Simulation summary

When the vanadium nickel arsenide VNiAs2 in Pnma is calculated with r²SCAN, the formation enthalpy is -0.41 eV atom⁻¹.

We ran r²SCAN on the potassium chromium osmium oxide KCr2OsO6 in C2221 and found that its formation enthalpy is -1.92 eV atom⁻¹.

We ran GGA-PBE on LiI (lithium iodide) in I-43m and found that its formation enthalpy is -1.21 eV atom⁻¹. In experiments on LiI (Fm-3m), the formation enthalpy is -64.8 kcal/mol (single crystal, 298 K).

When the hafnium vanadium hydride HfV2H5 in R3 is calculated with r²SCAN, the formation enthalpy is -0.31 eV atom⁻¹.

When the lanthanum lutetium aluminum oxide LaLuAl2O6 in Cm (spin-restricted) is calculated with r²SCAN, the formation enthalpy is -3.56 eV atom⁻¹.

When the thallium gold telluride TlAuTe in P4/nmm is calculated with r²SCAN, the formation enthalpy is -0.11 eV atom⁻¹.

We ran r²SCAN on the sodium aluminum tin sulfide NaAlSnS4 in I-4 and found that its formation enthalpy is -0.99 eV atom⁻¹.

When GaBe2PTe2 in Imm2 (spin-restricted) is calculated with r²SCAN, the formation enthalpy is -0.47 eV atom⁻¹.

When the cesium tantalum selenide CsTaSe3 in P63mc is calculated with HSEsol, the formation enthalpy is -1.12 eV atom⁻¹.

We ran r²SCAN on V3Ta2B4P3 in P-6m2 and found that its formation enthalpy is -0.83 eV atom⁻¹.

We ran r2SCAN+rVV10 on Cs2AuBr in Fm-3m and found that its formation enthalpy is -1.17 eV atom⁻¹.

When the lithium magnesium fluoride LiMgF3 in Pnma is calculated with GGA-PBEsol, the formation enthalpy is -3.27 eV atom⁻¹.

We ran r2SCAN+rVV10 on the potassium chromium silver phosphide K4CrAgP3 in P21/m and found that its formation enthalpy is -0.44 eV atom⁻¹.

We ran GGA-PBE on Sc3B3C7 in Pm and found that its formation enthalpy is -0.34 eV atom⁻¹.

When NaMnF4 in C2/m is calculated with r²SCAN, the formation enthalpy is -2.94 eV atom⁻¹.

We ran r2SCAN+U on the strontium nickel manganese oxide Sr2NiMnO6 in Fm-3m and found that its formation enthalpy is -2.10 eV atom⁻¹.

We ran r2SCAN+U on double perovskite TiMnLa2O6 and found that its formation enthalpy is -3.39 eV atom⁻¹.

When the lithium indium aluminum selenide Li2InAlSe4 in Pc is calculated with r2SCAN+rVV10, the formation enthalpy is -1.14 eV atom⁻¹.

When TiPN3 in C2/c is calculated with r²SCAN, the formation enthalpy is -1.02 eV atom⁻¹.

When FeO (ferrous oxide) in P21/c is calculated with r2SCAN+U, the formation enthalpy is -1.38 eV atom⁻¹. Measurements on FeO (Fm-3m) find a formation enthalpy of -266.52 kJ/mol (298 K).

We ran r2SCAN+rVV10 on Ni2In-type calcium dihydride and found that its formation enthalpy is -0.64 eV atom⁻¹. Experiment gives CaH2 (Pnma) a formation enthalpy of -181 kJ/mol.

We ran r²SCAN on the manganese iron germanide Mn2FeGe in P4/mmm and found that its formation enthalpy is -0.11 eV atom⁻¹.

We ran r²SCAN on the cadmium zinc chromium selenide CdZnCr4Se8 in F-43m and found that its formation enthalpy is -0.85 eV atom⁻¹.

We ran r²SCAN on the sodium ruthenium tantalum oxide Na2RuTaO6 in P21/c and found that its formation enthalpy is -2.14 eV atom⁻¹.